Calculated properties

## wurtzite GaAs(10$\bar{1}$0) surface, film thickness 13.8 Å
PBE0@PBE results
computed electronic band gap: 2.1 eV
experiment: bulk GaAs (phase not stated): band gap = 1.42 eV (crystalline material)

## KLaTi$_{2}$O$_{6}$(100) surface (I$\bar{4}$2m), film thickness 8.2 Å
MACE-MPA-0+D3(BJ) (machine-learned potential) results
E$_{surf}$: 1.2 J/m^2

## AlBAsSb(11$\bar{2}$0) surface (R3m), film thickness 5.8 Å
revPBE results
computed electronic band gap: 0.0 eV

## CdTe (I$\bar{4}$m2), neutral missing tellurium atom, biaxially strained by +0.75% in the (001) plane, supercell of 32 atoms, tellurium-rich
MACE-MPA-0 (machine-learned potential) results
ΔE$_{f}$: 2.5 eV

## ordered InTe$_{0.5}$Se$_{0.5}$ (R3m), 2D sheet, 2-layer stack
PBE+D3(BJ) results
cleavage energy E$_{cl}$: 0.3 J/m^2

## CdGa$_{2}$GeN$_{4}$ (I$\bar{4}$), cadmium-site silver, biaxial ε$_{∥}$ = +1.5% on (001), doping level 1/4
PBEsol results
substitutional energy: 2.1 eV

## SnO2 (P63mc), sheet, 2 layers
rev-vdW-DF2 results
remark: doubtful
ionization potential: 8.5 eV
experiment: SnO2 (P42/mnm): ionisation energy = 7.9 eV

## Nb$_{3}$Te$_{4}$(0001) surface (P6$_{3}$/m), film thickness 3.7 Å
r2SCAN results
DOS within ~0.2 eV of E$_{F}$: 0.650 states/eV per atom

## ordered Ga$_{0.8}$Al$_{0.2}$As (R3m), gallium-site silicon (site 4 of 4), 1 out of 16
PBE results
lattice parameter a: 4.085 Å
c-axis length: 49.84 Å
⟨d⟩ from the doped site to its 4 NNs: 2.442 Å
relative change in mean atomic volume: 0.435 %

## L10 NiCu(101) surface, film thickness 6.0 Å
LDA results
average nearest-neighbour interatomic distance: 2.400 Å
film thickness measured between the outermost atomic centers: 4.042 Å
minimum distance between any two atoms: 2.372 Å

## Fe$_{2}$Pt$_{3}$Ni(001) surface (P2/m), film thickness 13.2 Å
RPBE results
remark: doubtful: it includes the strain energy of another functional's geometry
E$_{surf}$: 1.6 J/m^2

## Sb, (0001) slab, approximately 7 Å thick
revPBE results
CBM depth below vacuum: 3.8 eV

## BaCu2As2 (I4/mmm), (101) surface, 11.8 Å film
r2SCAN results
E$_{surf}$: 0.7 J/m^2

## rock-salt TaC (Fm-3m), (001) surface, 8.9 Å film
PBEsol results
DOS within ~0.2 eV of E$_{F}$: 0.309 states/eV per atom

## Pt$_{2}$CuZn(110) surface (Fm$\bar{3}$m), film thickness 8.5 Å
MACE-MPA-0 (machine-learned potential) results
E$_{surf}$: 1.3 J/m^2

## In$_{6}$Se$_{3}$Te$_{2}$S, 2D sheet
revPBE results
remark: doubtful
ionization potential: 5.6 eV

## ScCu$_{3}$(100) surface (I4/mmm), film thickness 3.9 Å
PBE results
E$_{surf}$: 1.3 J/m^2

## Fe4Co (C2/m), (100) surface, 10.5 Å film
RPBE results
remark: doubtful: it includes the strain energy of another functional's geometry
E$_{surf}$: 2.9 J/m^2

## MoC(10$\bar{1}$0) surface (P6$_{3}$/mmc), film thickness 7.5 Å
PBE results
work function φ: 4.5 eV
experiment: MoC (phase not stated): work function = 3.8 eV

## NiFe(10$\bar{1}$0) surface (R$\bar{3}$m), film thickness 4.4 Å
PBE results
work function φ: 4.6 eV

## Pb2HfZrO6 (Imm2)
PBEsol results
formation energy per atom: -2.6 eV/atom

## ordered W$_{0.5}$Mo$_{0.5}$S$_{2}$ (Pm), neutral tungsten on the molybdenum site, 36-site supercell
GFN1-xTB (tight binding) results
computed largest gap near E$_{F}$: 1.464 eV
computed energy gap between occupied and unoccupied states: 1.464 eV
experiment: undoped W0.5Mo0.5S2 (alloy, P63/mmc): band gap = 1.4 eV (photoluminescence at ambient conditions)

## ordered InGa$_{0.5}$Al$_{0.5}$O$_{3}$ (R3), indium-site lead (site 2 of 2), 1 out of 8
PBE+D3 results
highest spin magnetic moment among all atomic sites: 0.342 Bohr magnetons

## ordered Ta$_{0.5}$Nb$_{0.5}$AsO$_{5}$ (P4mm)
SevenNet-0 (machine-learned potential) results
incompressibility: 105 GPa